Computed values

ordered CdS0.5Se0.5 [No. 122] by PET-OMat-S (machine-learned potential) → lowest ω_opt(Γ) (< 0 if imaginary) 45.90 cm^-1
Cd3HgS3Se [Pm] by r2SCAN+D4 → effective mass of electrons 0.10 m_e
KLi2F3 [No. 71], (010) in-plane biaxial strain of -0.8% by HISS → lowest ω_opt(Γ) (< 0 if imaginary) 130.4 cm^-1
BaCa2C3N6 [No. 12] by DFT-PBEsol → formation enthalpy -0.92 eV/atom
ZrNiAuAl [No. 164] by BEEF-vdW → formation enthalpy -0.54 eV/atom
hcp elemental silver [No. 194], (11-20) in-plane biaxial strain of +2% by WC → DOS near E_F (about ±0.2 eV) 0.283 states/eV per atom, average Fermi velocity 13.57 10⁵ m/s
Ba3Lu4O9 [No. 146], +1.5% strain applied along the [1-100] axis by DFT-HSE06 → calculated smallest direct gap 4.961 eV [experiment: unstrained Ba3Lu4O9 (R3): band gap 5.64 eV (powder, diffuse reflectance)]
NbWSiC3 [No. 156] by r2SCAN+SOC → formation enthalpy 0.16 eV/atom
BaCaOSe [P63mc] by LC-ωPBE (remark: without LO-TO splitting) → maximum zone-center phonon frequency (no LO-TO splitting) 560 cm^-1
CdSe [P42/mnm], on the lattice of CdS by DFT-HSE06 → calculated band gap E_g 2.03 eV [experiment: unstrained CdSe (phase not stated): band gap 1.74 eV (direct, approximate)]
Ta2V2WMo [P4mm] by LDA (VWN) → DOS near E_F (about ±0.2 eV) 1.067 states/eV per atom
SrAgSi3 [No. 107], (110) plane strained biaxially by +2.4%, remaining dimensions unchanged by DFT-HSE06 → lowest ω_opt(Γ) (< 0 if imaginary) 90.70 cm^-1
BeAg2GeS4 [No. 82] by DD-r2SCANH → calculated band gap E_g 2.97 eV
LaYSn2 [No. 123] by rMS-RPBEl → formation enthalpy -0.74 eV/atom
TiPd5 [Cmmm] by DFT-HSE06 → lowest ω_opt(Γ) (< 0 if imaginary) 115.7 cm^-1
ordered Cs0.5K0.25Rb0.25AuSe [No. 44], -1% strain applied along the [100] axis by DFT-PBEsol → direction-averaged optical dielectric constant 4.927, mean long-wavelength refractive index 2.220